When Ti4FeN2 (Cmcm) is calculated with r2SCAN, the colour CIELAB (L*) is 78, the colour CIELAB (a*) is 1, the colour CIELAB (b*) is 1 and the colour CIELAB (C*) is 2.
As measured, SrRuO3 (Pnma) has a bulk modulus of 171.5 GPa (polycrystal, speeds of sound). We ran r2SCAN on SRO (SrRuO3) (#194) and found that its bulk modulus is 133 GPa.
When Fe6Al2B (#189) is calculated with r2SCAN, the shear modulus is 73.8 GPa, the Young's modulus is 191 GPa, the Poisson ratio is 0.29, the density is 6.40 g/cm³, the hydrostatic bulk modulus is 153 GPa and the universal anisotropy index is 0.30.
We ran r2SCAN+rVV10 on C30H32N6NiO4P2S4 (#2) and found that its mean Bader basin volume (N) is 14.0 Å³, its mean Bader basin volume (H) is 6.5 Å³, its mean Bader basin volume (Ni) is 10.2 Å³, its mean Bader basin volume (C) is 10.0 Å³, its mean Bader basin volume (P) is 6.5 Å³ and its mean Bader basin volume (O) is 14.9 Å³.
We ran r2SCAN on CeNiSi (#109) and found that its nearest neighbours (Ni–Si) is 2.31 Å and its nearest neighbours (Ce–Ni) is 3.02 Å.
We ran r2SCAN shifted to the HSE06 gap on KRhSeS (#160) and found that its refractive index at long wavelengths is 2.90, its electronic permittivity is 8.41, its refractive index at 589 nm is 3.46, its birefringence at long wavelengths is 0.560, its birefringence at 589 nm is 0.804 and its onset of direct absorption at 1 per μm is 2.22 eV.
We ran HSE06 on Zn2FeCr3O8 (R-3m) and found that its calculated band gap is 3.37 eV.
We ran r2SCAN+rVV10 on Rb4FeS4 (#137) and found that its energy above hull is 69 meV/atom, its cohesive energy is 3.39 eV/atom and its density is 3.10 g/cm³.